FeTiTaO$_{6}$ (P4$_{2}$nm) by r2SCAN+U -> formation energy -2.81 eV/atom
(ClO2F)(ClF) (P1) by r2SCAN+rVV10 -> volume 17.0 Å³/atom
GdCu$_{2}$ (Imma) by r2SCAN+rVV10 -> shear modulus 22 GPa, Young's modulus 61 GPa
Ga$_{2}$SnGe$_{2}$Te$_{3}$ (R3m) by HSE06 hybrid DFT -> calculated band gap 0.47 eV
TlInTe$_{2}$ (I$\bar{4}$m2) by r2SCAN+rVV10 -> volume 34.7 Å³/atom [observed: TlInTe2 (I4/mcm): volume 32.28 Å³/atom (diffraction)]
cubic Ca2Sn (Fm-3m) by r2SCAN with spin-orbit coupling -> band gap with spin-orbit coupling in r2SCAN 0.79 eV [observed: Ca2Sn (Pnma): band gap 0.9 eV (298 K, from conductivity slope or optical absorption edge, not stated which)]
CsFeTiO4 (C2) by r2SCAN+U -> magnetic moment 0.00 μB/atom
ZnNiF4 (P21/c) by r2SCAN meta-GGA -> largest atomic moment 1.72 μB, magnetisation 0.00 T, lead of parallel spins over the best other order -8 meV per magnetic atom